Computed values

According to DFT-PBE, cubic iron disulfide has a low-frequency dielectric constant of 27.1. When it is measured, the static permittivity is 26.31 (infrared reflectivity oscillator fit).
At the r2SCANh level, MnCu₆La₄S₁₀ [P1̄] shows a unit-cell parameter a of 6.614 Å, a b-axis lattice constant of 7.304 Å, a cell parameter along the c axis of 8.816 Å, an α of 83.55 degrees, a β angle of 74.40 degrees and a lattice angle γ of 89.91 degrees.
According to DFT-PBEsol, GdFe3(BO3)4 [R32] has a Gd spin magnetic moment ms of 6.80 μ_B and a Fe spin magnetic moment ms of 3.73 μ_B.
According to AM05, α-manganese sulfate (remark: in its own antiferromagnetic order) has a net magnetic moment μ of 0.00 μB per atom.
At the G₀W₀@r2SCAN level, c-Zr3N4 [I-43d] (on the r2SCAN structure) shows a computed band gap Eg of 1.48 eV. Experimentally, it has a band gap of 1.6 eV (cubic (c-Zr3N4)).
According to r2SCAN+rVV10, antifluorite magnesium plumbide has an atomic volume of 26.3 Å³ per atom. In the lab, Mg2Pb (Fm-3m) shows a volume of 26.62 Å³/atom (diffraction).
According to r2SCAN+D4, eta′-Sn₅Cu₆ has a ΔEf of 0.01 eV per atom. In experiments on Sn5Cu6 (C2/c), the formation enthalpy is -77.4 kJ/mol (η', 298 K).
At the QSGW level, mercurous chloride [I4/mmm] (on the r2SCAN+rVV10 structure) shows a computed band gap Eg of 4.55 eV. In experiments on it, the band gap is 3.5 eV.
At the PBE0 level, Th3P4-type La₃S₄ (remark: from a calculation that gave no moduli) shows a single-crystal elastic constant C11 of 77.7 GPa, a single-crystal elastic constant C12 of 79.0 GPa, a single-crystal elastic constant C13 of 79.0 GPa, a single-crystal elastic constant C33 of 77.7 GPa, a single-crystal elastic constant C44 of 21.3 GPa and a single-crystal elastic constant C66 of 21.3 GPa.
At the r2SCANh level, eulytine (bismuth orthosilicate) shows a unit-cell parameter a of 10.297 Å. In experiments on Bi4Si3O12 (I-43d), a = 10.287 Å (diffraction).
At the RPBE level, Pt₂Nd [Fd3̄m] shows an atomic volume of 20.2 Å³ per atom. Measurements on Pt2Nd (Fd-3m) find a volume of 18.98 Å³/atom (diffraction).
At the rVV10 level, orthorhombic gadolinium orthoferrite shows a Gd spin magnetic moment ms of 6.78 μ_B and a Fe spin magnetic moment ms of 3.49 μ_B.
According to optB86b-vdW, Fe2VSn [Fm-3m] has an atomic volume of 13.3 Å³ per atom. In experiments on it, the volume is 13.23 Å³/atom (diffraction).
At the BEEF-vdW level, CoF2 [P42/mnm] shows a unit-cell parameter a of 4.793 Å and a cell parameter along the c axis of 3.246 Å. Experiment gives CoF2 (P42/mnm) a = 4.695, c = 3.177 Å (diffraction).
According to DFT-r2SCAN, pyrite-type manganese diselenide (remark: in its own antiferromagnetic order) has a net magnetic moment μ of 0.00 μB per atom. In the lab, MnSe2 (P-3m1) shows a saturation moment per atom of 1.3 μB (monolayer, film, approximate, MBE-grown on GaSe-seeded GaAs).
At the optB86b-vdW level, α-PtZr shows a unit-cell parameter a of 3.423 Å, a b-axis lattice constant of 10.356 Å and a cell parameter along the c axis of 4.289 Å.